Simulation summary

Q: What does GGA-PBE give for NbW2Ta [P2/m] (-2.4% biaxial strain in the (001) plane, other dimensions held)?
A: The calculated VBM–CBM gap is 0.0 eV.

Task: estimate the GGA-PBE result for monoclinic Sc₂GeSiO₇ [Cm].
Answer: calculated VBM–CBM gap 4.4 eV

Task: estimate the rev-vdW-DF2 result for bulk Janus 3R-MoSSe.
Answer: calculated VBM–CBM gap 0.6 eV
In experiments on MoSSe (P3m1), the optical gap is 1.68 eV (film, 1 layer, photoluminescence).

Task: estimate the DFT-LDA result for YIn4N5 [Immm] (on the lattice of YSc4N5).
Answer: calculated VBM–CBM gap 0.5 eV

Task: estimate the PBE+D3(BJ)+SOC result for KNaSe [F-43m].
Answer: calculated VBM–CBM gap 2.1 eV

Task: estimate the GGA-PBEsol result for tetragonal Pd₂YSi₂ [I4/mmm].
Answer: calculated VBM–CBM gap 0.0 eV
When it is measured, the band gap is 0 eV (a metal, no gap).

Task: estimate the HSE result for orthorhombic FeSbO₄ [Cmmm] (-1.2% [010] uniaxial strain).
Answer: calculated VBM–CBM gap 3.2 eV

Q: What does PBE+D3(BJ) give for MgSiO2I2 [Pmm2]?
A: The calculated VBM–CBM gap is 0.0 eV.

Task: estimate the GGA-PBE result for CoSnH3 [Cmcm] (+3% uniaxial strain along [001], other dimensions held).
Answer: calculated VBM–CBM gap 0.0 eV

Q: What does GGA-PBE give for rhombohedral Cr₄MgSe₈ [R3m] (cell parameters taken from MgCr₄S₈)?
A: The calculated VBM–CBM gap is 0.0 eV.

Task: estimate the GGA-PBEsol result for TiTaAl4 [Imma] (-1.5% uniaxial strain along [010]).
Answer: calculated VBM–CBM gap 0.0 eV

Q: What does r²SCAN give for tetragonal Mo₂LaCuO₈ [I4̄] (P = 4 GPa)?
A: The calculated VBM–CBM gap is 1.1 eV.

Task: estimate the GGA-PBE result for rhombohedral ordered Ga₀.₅Al₀.₅As₀.₅Sb₀.₅ [R3m] (P = 3 GPa).
Answer: calculated VBM–CBM gap 0.5 eV

Task: estimate the PBEsol+D3(BJ) result for K3SbSe4 [R3c].
Answer: calculated VBM–CBM gap 1.3 eV

Task: estimate the HSE06@PBE result for monoclinic In₂GeSiO₇ [Cm] (-2.25% (001) biaxial strain).
Answer: calculated VBM–CBM gap 4.3 eV

Q: What does GGA-PBEsol give for tetragonal Ni₇Pt₅Fe₄ [P4̄m2]?
A: The calculated VBM–CBM gap is 0.0 eV.

Q: What does PBE+D3(BJ) give for orthorhombic ordered Rb₀.₅Na₀.₅LiO [Pmn2₁] (+1.2% [001] uniaxial strain)?
A: The calculated VBM–CBM gap is 1.7 eV.

Q: What does GGA-PBEsol give for monoclinic ordered Ga₀.₅In₀.₅N [Cm]?
A: The calculated VBM–CBM gap is 0.2 eV.
Experimentally, Ga0.5In0.5N (alloy, wurtzite, P63mc) has a band gap of 1.75 eV (film, 295 K, optical absorption).

Task: estimate the r²SCAN result for orthorhombic TiSiTe₂ [Pmm2].
Answer: calculated VBM–CBM gap 0.0 eV

Task: estimate the PBE0@PBE result for monoclinic ordered In₀.₅Ga₀.₅AlO₃ [Cm] (-0.75% (010) biaxial strain).
Answer: calculated VBM–CBM gap 5.3 eV

Q: What does HSE06@PBE give for tetragonal ordered Hf₀.₇₅Zr₀.₂₅O₂ [P4̄m2] (under biaxial strain of -1.5% in the (100) plane, other dimensions fixed)?
A: The calculated VBM–CBM gap is 6.3 eV.

Task: estimate the GGA-PBE result for rhombohedral AlAg [R3̄m] (-3% [11̄00] uniaxial strain).
Answer: calculated VBM–CBM gap 0.0 eV

Task: estimate the HSE06@PBE result for tetragonal PbSi₂N₄ [I4̄2d].
Answer: calculated VBM–CBM gap 1.9 eV

Task: estimate the PBE+U result for tetragonal CrRb₃F₆ [I4/mmm].
Answer: calculated VBM–CBM gap 3.7 eV